First-principles data

Q: What does vdW-DF-C09 give for WMo3S8 (space group Imm2, No. 44) ((010) biaxial strain, ε_∥ = +1%, ε_⊥ = 0)?
A: The hole mass (harmonic mean over directions) is 0.653 m_e.

Task: estimate the PBEsol result for SnGe2O6 (space group C2/c) (+0.5% biaxial strain in the (001) plane).
Answer: calculated band gap 2.21 eV

Task: estimate the PBEsol result for InGaNAs (space group P3m1, No. 156) ((0001) biaxial strain, ε_∥ = +2.4%, ε_⊥ = 0) (remark: doubtful).
Answer: energy relative to the unstrained cell 8.580 meV/atom

Q: What does SevenNet-l3i5 (machine-learned potential) give for CuAu-ordered Ga2SbAs?
A: The elastic constant C44 is 27.72 GPa, the Poisson's ratio (Hill average) is 0.292, the Vickers hardness (empirical estimate) is 3.528 GPa, the longitudinal speed of sound in a polycrystal is 3.895 km/s, the transverse speed of sound in a polycrystal is 2.111 km/s and the elastic Debye temperature is 234.9 K.

In experiments on unstrained Nb2O5 (C2/c), the volume is 11.91 Å³/atom (diffraction).
Task: estimate the r²SCAN result for Nb2O5 (space group Cmmm, No. 65) (uniaxial strain ε = +1% along [001]).
Answer: volume 13.9 Å³/atom

Q: What does LDA give for AuZr2 (space group I4/mmm, No. 139)?
A: The density of states within about 0.2 eV of the Fermi level is 0.539 states/eV per atom and the mean Fermi velocity is 4.365 10⁵ m/s.

Task: estimate the revPBE result for ScGaAl2N4 (space group Pm, No. 6) ((010) plane strained biaxially by +3%).
Answer: mean electron effective mass 0.31 m_e

Q: What does PBE give for NaCl-type CdTe?
A: The density of states within about 0.2 eV of the Fermi level is 0.439 states/eV per atom and the mean Fermi velocity is 5.486 10⁵ m/s.

Task: estimate the WC result for W2Mo2GeSi7 (space group P4mm, No. 99) ((001) plane strained biaxially by -1.2%).
Answer: calculated band gap 0.00 eV

In the lab, NdFeO3 (Pnma) shows an ordered moment of 4.57 μB (for Fe, 43 K).
Task: estimate the PBEsol result for NdFeO3 (space group Pm-3m, No. 221) (remark: not the ground state).
Answer: density of states within about 0.2 eV of the Fermi level 1.678 states/eV per atom, spin polarisation near the Fermi level 58.20 % and largest spin moment on one atom 3.009 μB

Task: estimate the PBEsol result for GaAl6N7 (space group R3m, No. 160).
Answer: lattice constant a 3.108 Å, lattice constant c 53.28 Å, density 3.685 g/cm³, mean distance to the nearest neighbour 1.897 Å, shortest distance from Ga to its first shell of neighbours 1.923 Å and longest distance from Ga to its first shell of neighbours 1.954 Å

Task: estimate the LDA result for AuSe3 (space group P4/mmm, No. 123).
Answer: formation energy 0.05 eV/atom

Task: estimate the MACE-MPA-0 (machine-learned potential) result for LaLuO3 (space group P3m1, No. 156) ((0001) plane strained biaxially by -1.2%).
Answer: lowest optical phonon at the zone centre (negative if imaginary) 82.18 cm⁻¹

Task: estimate the EAM (force field) result for FePt2Ni9 (space group Cmmm, No. 65) ((001) plane strained biaxially by +4.5%).
Answer: volume 11.4 Å³/atom

Task: estimate the PBE result for In2GaSb2As (space group Cm, No. 8).
Answer: formation energy -0.17 eV/atom

Q: What does MACE-MPA-0 (machine-learned potential) give for Ba2NdIn (space group Fm-3m)?
A: The elastic constant C11 is 18.14 GPa, the elastic constant C12 is 23.42 GPa and the elastic constant C44 is 18.58 GPa.

Q: What does revPBE give for ZnSiP2 (space group Pmn21)?
A: The energy relative to the I-42d order is 76.78 meV/atom.

Q: What does PBE+D3(BJ) give for InGa2As3 (space group I-4m2, No. 119) ((001) biaxial strain, ε_∥ = +2.4%, ε_⊥ = 0)?
A: The lowest optical phonon at the zone centre (negative if imaginary) is 56.01 cm⁻¹.

Task: estimate the PBE result for TmMn6Al6 (space group Immm, No. 71).
Answer: lattice constant a 5.106 Å, lattice constant b 8.485 Å and lattice constant c 8.646 Å

Q: What does PBEsol give for In2Ga2AsSb3 (space group R3m)?
A: The density of states within about 0.2 eV of the Fermi level is 0.081 states/eV per atom.

Task: estimate the r²SCAN result for NaMnSbO4 (space group P4_322, No. 95).
Answer: largest spin moment on one atom 4.510 μB

Q: What does PBEsol give for PbMg2SeTe2 (space group Imm2) (-1% uniaxial strain along [010]) (remark: doubtful)?
A: The hole mass (harmonic mean over directions) is 0.917 m_e.

Task: estimate the LDA result for a 2D sheet of In2SeS.
Answer: calculated band gap 1.78 eV

Task: estimate the HSE06@PBE result for LiInBr2 (space group P4/mmm, No. 123).
Answer: calculated band gap 1.71 eV